{"compound": "ZrVP", "space_group": "Pnma, orthorhombic", "system": "(100)-oriented surface, 9.8 Å thick", "method": "DFT-PBEsol", "calculated E_gap [eV]": 0.0}
{"compound": "Nb3Mo4", "space_group": "C2/m", "system": "(001) surface, 14.2 Å film", "method": "r²SCAN+rVV10", "calculated E_gap [eV]": 0.0}
{"compound": "In2SeS", "space_group": "P2_1/m, monoclinic", "system": "2D slab, 2L", "method": "PBEsol+D3", "calculated E_gap [eV]": 1.6}
{"compound": "WC-type MoP", "system": "(11-20)-oriented surface, 11.2 Å thick", "method": "DFT-r2SCAN", "calculated E_gap [eV]": 0.0, "measured": "bulk MoP (P-6m2): band gap 0 eV (a metal, no gap)"}